Computed values

Crystal  Symmetry  System  Method  Remark  Result  expt.
MoS2  -  Fe incorporated on the Mo sublattice (Fe_Mo) in a sheet, Fe doping level: 14.3%  PW91  -  work function φ 5.00 eV  -
SnS2  I-42d  (110) surface, 10.2 Å film  PBE  -  E_vac − E_CBM 4.94 eV  SnS2 (P-3m1): electron affinity 4.16 eV (single crystal, 300 K, slight surface contamination, possible band bending, XPS and IPES)
GeSi3 (11-20) surface  R3m, no. 160  7.8 Å thick hydrogen-passivated film  HSE06@PBE  -  IP 5.05 eV  -
InCu7O4  P2/m, no. 10  neutral missing O atom (v_O) (3-fold site), vs. pure elements, 24 atoms/cell  PBE  -  formation energy E_f 2.35 eV  -
Ba2ZnMoO6  Fm-3m  -  PBE  -  volume per atom 13.7 A^3/atom  -
NbWMoS6  Cm, no. 8  nanosheet, 2 monolayers  PBE+D3(BJ)  -  cleavage energy 0.63 J/m^2  -
Mg3CdH6F2  Amm2  -  SevenNet-0 (machine-learned potential)  -  modulus of rigidity (Hill average) 24.07 GPa; modulus of elasticity (Hill average) 59.23 GPa; max. Γ phonon freq. (computed cell) 1481 cm^-1; enthalpy of mixing ΔH_mix from the Cmmm end members Mg3CdF8 and Mg3CdH8 47.76 meV per atom; VRH Poisson's ratio 0.230; polycrystalline longitudinal sound velocity 4.963 km/s  -
α-SnSe  Pnma, no. 62  nanosheet, 3 monolayers  rev-vdW-DF2  -  mean NN distance 2.759 Å; vertical height h between the lowest and highest atoms 14.57 Å; average interlayer spacing 5.815 Å  -
Nb2OC  Imm2, no. 44  neutral missing Nb atom (v_Nb) (next to 4 C and 2 O), supercell size: 36 atoms  r²SCAN  doubtful: the moment doesn't fit the electron count, so bands are partly filled on this k-mesh  total spin moment m_s of the cell 0.759 μ_B; largest local spin magnetic moment μ_spin 0.089 μ_B  -
YScO3  R3c, no. 161  -  SevenNet-l3i5 (machine-learned potential)  -  ΔE_f -3.52 eV per atom  -
CuO  P42/mmc, no. 131  H incorporated on the O sublattice (H_O), 1/16 substitution  WC  -  near-Fermi-level density of states (DOS, window half-width ≈ 0.4 eV) 0.519 states/eV per atom  -
GeS2  Fdd2, no. 43  -  PBE  -  ΔE_f -0.33 eV per atom  GeS2 (phase not stated): formation enthalpy -125.4 kJ/mol (298 K)
cubic ZnS  -  Se incorporated on the S sublattice (Se_S), 1/16 substitution  r²SCAN  -  substitution energy E_sub 0.36 eV  -
TiTaNb2C4  P4mm, no. 99  neutral missing C atom (v_C) (next to 5 Nb and 1 Ti), vs. pure elements, 32 atoms/cell  r2SCAN+rVV10+SOC  doubtful: it includes the strain energy of another functional's geometry  formation energy E_f 0.77 eV  -
CsRbHfF6  P3m1, no. 156  -  HSE06  doubtful: it includes the strain energy of another functional's geometry  enthalpy of mixing ΔH_mix from the P-3m1 end members Cs2HfF6 and Rb2HfF6 4.631 meV per atom  -
NbSi2C3 (11-20) surface  P3m1, no. 156  slab thickness = 9.4 Å  LDA  -  work function φ 4.28 eV  -
cubic BAs (110) surface  F-43m, no. 216  slab thickness = 10.2 Å  r²SCAN  -  IP 5.35 eV  -
Ru2Co3AgAl6  P-3m1, no. 164  -  LDA  -  near-Fermi-level density of states (DOS, window half-width ≈ 0.4 eV) 0.520 states/eV per atom; largest local spin magnetic moment μ_spin 0.000 μ_B  -
Ru2FeSn  Fm-3m, no. 225  neutral missing Sn atom (v_Sn), vs. pure elements, 32 atoms/cell  MACE-MPA-0 (machine-learned potential)  -  formation energy E_f 2.99 eV  -
SrTiO3  R3m  -  HSE06  -  calculated band gap 3.43 eV  SrTiO3 (perovskite): band gap 3.2 eV (n-type anode, band-gap light photon energy)
SnGe2Te3 (010) surface  Cm, no. 8  slab thickness = 6.5 Å  HSE06@PBE  -  IP 5.02 eV  -
Ga5AlSb6  P3m1, no. 156  Si incorporated on the Ga sublattice (Si_Ga) (site 4 of 5), 1/15 substitution  PET-OMat-S (machine-learned potential)  -  substitution energy E_sub 1.03 eV  -
MgPt2Al (001) surface  P21, no. 4  slab thickness = 14.9 Å  rev-vdW-DF2  doubtful: it includes the strain energy of another functional's geometry  surface energy 1.33 J/m^2  -
sellaite (MgF2)  -  O incorporated on the F sublattice (O_F), doped with 6.25% oxygen and biaxially strained by -2.4% in the (001) plane  HSE06@PBE  doubtful  calculated largest gap near E_F 4.294 eV  undoped MgF2 (P42/mnm): band gap 12.4 eV (reflectance)
HfTaSe4  P2/m  sheet, 3 layers  vdW-DF-cx  -  work function φ 5.04 eV  -
AlBAs2  R3m  (11-20) surface, 3.7 Å film  PBEsol  -  mean NN distance 2.095 Å; slab thickness between the outermost nuclei 2.681 Å; shortest interatomic distance 1.973 Å  -
Ti2MnB6  R-3m, no. 166  -  PBE  -  B_0 230 GPa  -
SnSi7  P-43m, no. 215  Sb incorporated on the Sn sublattice (Sb_Sn), 1/4 substitution  PBE  -  substitution energy E_sub 0.38 eV  -
Ba3SrS6  Imm2, no. 44  -  PBEsol+D3(BJ)  -  effective mass of electrons 0.55 m_0  -
Cd10SSe9  P1, no. 1  neutral native Se interstitial (Se_i), vs. pure elements, 40 atoms/cell  PET-OMat-S (machine-learned potential)  -  formation energy E_f 1.45 eV  -
GaAl3N4 (11-20) surface  P3m1, no. 156  slab thickness = 4.7 Å  PBE+D3  -  calculated E_g^dir 1.794 eV  GaAl3N4 (alloy, P63mc): band gap 5.2 eV (film, doped, 295 K, photoluminescence)
Ta2BP  R-3m, no. 166  -  PBE  -  near-Fermi-level density of states (DOS, window half-width ≈ 0.2 eV) 0.372 states/eV per atom; mean magnitude of the group velocity on the Fermi surface 4.531 10⁵ m/s  -